Computed values

compound; symmetry; functional; result; measured
Eu2O6S; C2/c; r2SCAN+rVV10; "longitudinal sound speed c_l 5.44 km/s; transverse speed of sound 2.79 km/s; θ_Debye 401 K"; Debye temperature 360 K (powder, calorimetric, common value for Y, La, Eu compounds, ±50 K)
MnNa2Ge2Se6; I4/mcm; r2SCANh; "lattice parameter along the a axis 7.982 Å; unit-cell parameter c 19.065 Å"; a = 7.772, c = 19.077 Å (153 K, diffraction)